Calculated properties

- orthorhombic manganese gallium tin silicide Mn6GaSn2Si3 (space group Cmmm, orthorhombic), at 16 GPa: HSE03 (remark: doubtful: the cell isn't fully relaxed) DOS within ~0.4 eV of E_F 0.396 states/eV per atom, spin polarisation of the electronic states near the Fermi level -43.08 %, maximum local spin moment 2.975 Bohr magnetons
- rhombohedral YGaCO (space group R-3m, rhombohedral): MACE-MPA-0 (machine-learned potential) bulk modulus B 133 GPa
- PdCu3 (space group P63/mmc): GGA-PBEsol phonon-limited in-plane resistivity ρ_ab at 300 K 3.129 μΩ·cm, phonon contribution to the c-axis resistivity at 300 K 2.954 μΩ·cm, electron-phonon coupling constant λ 0.120, mean free path of electrons at 300 K 29.79 nm
- K2Li4AsSb (space group Pmm2): BLYP m_e* 0.23 m0
- trigonal ZrSiC2 (space group P3m1, trigonal): DFT-LDA ΔE_f -0.01 eV atom⁻¹
- monoclinic calcium lutetium lithium sulfide CaLuLiS3 (space group C2/m, monoclinic): HSE06 hybrid DFT computed band gap 2.51 eV
- orthorhombic zirconium tantalum nitride Zr3TaN4 (space group Pmm2, orthorhombic): rVV10 computed band gap 0.00 eV
- HfZrNiS4 (space group Cm), -1% biaxial strain in the (001) plane: GGA-PBEsol (remark: without LO-TO splitting) ω_max(Γ) 393 cm^-1
- monoclinic zinc molybdenum oxide ZnMoO4 (space group P21/c, monoclinic), -1% biaxial strain in the (001) plane: r2SCAN meta-GGA E(ε) − E(0) 0.193 meV per atom, half-trace of the in-plane stress tensor (compression negative) -0.111 GPa
- LaZnInGa2 (space group Imm2): r2SCAN meta-GGA DOS within ~0.2 eV of E_F 0.237 states/eV per atom, direction-averaged ω_p 3.664 eV, orientationally averaged ρλ figure of merit 30.37 10⁻¹⁶ Ω m²
- trigonal SiS2 (space group P3221, trigonal): GGA-PBEsol volume per atom 21.0 Å³ per atom; vs measured: SiS2 (I-42d): volume = 21.34 Å³/atom (diffraction)
- orthorhombic barium copper oxide BaCu3O4 (space group Cmmm, orthorhombic): LDA+U magnetic moment 0.00 μB per atom
- orthorhombic La2TaNb3Ir4 intermetallic (space group C222, orthorhombic): r2SCAN meta-GGA DOS within ~0.4 eV of E_F 0.606 states/eV per atom, maximum zone-centre phonon frequency ω_max of the modelled cell 273.1 cm^-1, mixing energy relative to LaTa2Ir2 and LaNb2Ir2 in the I4/mmm structure 0.685 meV per atom
- InGa3P3Sb (space group R3m): r2SCAN meta-GGA lowest Γ-point phonon frequency excluding acoustic modes (imaginary reported as negative) 45.70 cm^-1
- CuPd2 (space group I4/mmm): r2SCAN meta-GGA bulk modulus B 178 GPa
- Pt4S7Te (space group R3m): DFT-LDA ΔE_f -0.57 eV atom⁻¹